Calculations on Cu2GeSe2S (Cc) with HSE yield a theoretical band gap of 0.65 eV.
In the lab, Sn2OF2 (C2/m) shows a volume of 18.87 Å³/atom (diffraction). Calculations on Sn2OF2 (C2/m) with r2SCAN+rVV10 yield a volume of 18.0 Å³/atom.
With r2SCAN+rVV10, we obtain for CdIn4Sb4Se (No. 8) (elements: metals) an energy of the cheapest swap of two unlike atoms of 0.23 eV.
Calculations on Sm2CuS (No. 63) with HSE (remark: 4f levels left out) yield a theoretical band gap of 0.00 eV.
With HSE06 with spin-orbit coupling where it matters, at 300 K, we obtain for arsenopyrite-type RuAsS a density-of-states mass of the holes in HSE06 of 1.25 mₑ.
Calculations on Ba3SnP3 (No. 14) with HSE yield a theoretical band gap of 1.37 eV.
Calculations on the huebnerite MnWO4 (010) surface (on: cation) with r²SCAN yield an adsorption energy of H2O on a metal or metalloid ion of -0.80 eV, an adsorption energy of NH3 on a metal or metalloid ion of -0.98 eV and an adsorption energy of H2O on a metal or metalloid ion less that of NH3 of 0.17 eV.
With r²SCAN, we obtain for the BaThPd2P2 (0001) surface (No. 194) (remark: on (0001), with the saddle 0.70 eV below the gas) a barrier to splitting gaseous H2S in r2SCAN of 0.00 eV.
With r²SCAN, we obtain for the (10-1) surface of YHf2N3 (C2/m) (remark: on (10−1), C next to Hf, H to Hf and N) a barrier to splitting gaseous CH4 in r2SCAN of 0.929 eV, a barrier to splitting adsorbed CH4 in r2SCAN of 1.08 eV and a transition-state energy for splitting CH4 in r2SCAN of 0.93 eV.
With r2SCAN+rVV10, we obtain for TiTaSe4 (No. 10) a theoretical band gap of a free layer of 0.00 eV.
Calculations on the zircon-type LuVO4 (100) surface (slab: large) with the study of adsorption in HSE06+D4 (starting from r2SCAN's structures) yield an adsorption energy of H2O by HSE06+D4 of -0.92 eV.
With PBE0, we obtain for yttrium aluminium monoclinic (Y4Al2O9) a theoretical band gap of 6.77 eV.